- Nb₄Mo₂AlBi (001) surface in Pmmm, No. 47: r2SCAN surface energy σ 2.0 J/m²
- HfTaCo₂ in Fm3̄m, No. 225: r2SCAN largest local moment 1.53 Bohr magnetons, magnetization 0.56 T, magnitude of the spin polarisation P at the Fermi energy 76 %, energy of the lowest non-ferromagnetic order relative to the ferromagnetic state 17 meV per magnetic atom
- Ru₂IrO₆ in P4₂/mnm, No. 136, plane: (0 0 1), along: 1 0 0: r2SCAN theoretical shear strength of the (001) planes in the a direction 36.5 GPa, shear strain γ at the maximum of the stress–strain curve 35 %
- FePd₆AlB in P4/n, No. 85: r2SCAN shear modulus G 35 GPa, elastic modulus (E) 99 GPa
- In₃Ge₂ in P2₁/m, No. 11: r2SCAN formation energy 0.0 eV/atom
- Cs4Sb2IBrCl10 in Cmmm: HSEsol atomic volume 33 Å3/atom
- D019 TiCo₃ (112̄0) surface: r2SCAN WF 4.3 eV
- Sr₂CrRuO₆ in P4/mcc, No. 124: r²SCAN+U largest local moment 2.25 Bohr magnetons, magnetization 0.00 T, energy of the lowest non-ferromagnetic order relative to the ferromagnetic state -213 meV per magnetic atom
- Ca3GeS in Cmcm: r²SCAN+rVV10 atomic volume 27 Å3/atom
- HgSe in P3̄m1, No. 164: r²SCAN+D4 shear modulus G 10 GPa, elastic modulus (E) 28 GPa [experimental value: HgSe (F-43m): shear modulus 14.8 GPa (isotropic average of measured elastic constants)]
- NaSbO₃ in C2/c, No. 15: r2SCAN formation energy -1.7 eV/atom
- Sr₂HgPb in Fm3̄m, No. 225: r²SCAN+rVV10 formation energy -0.7 eV/atom
- NiMnTi2N4 in P4/mmm: r2SCAN largest local moment 3.26 Bohr magnetons, magnetization 0.56 T, magnitude of the spin polarisation P at the Fermi energy 4 %, energy of the lowest non-ferromagnetic order relative to the ferromagnetic state -204 meV per magnetic atom
- Mo₅NiP₂ in P4₂, No. 77: r²SCAN+rVV10 density ρ 9.01 g/cc, energy above the lowest-energy combination of other phases 39 meV/atom, E_coh per atom 5.62 eV/atom, total DOS at the Fermi energy 0.56 per eV per atom
- B₂O₃-I: r²SCAN, of the electrons alone, at long wavelengths refractive index 1.656, Δn 0.023 [experimental value: refractive index 1.648 (hexagonal, at 589 nm), size of the birefringence 0.033 (hexagonal)]
- PdTiO2 in Pm: r²SCAN+U+rVV10 atomic volume 12 Å3/atom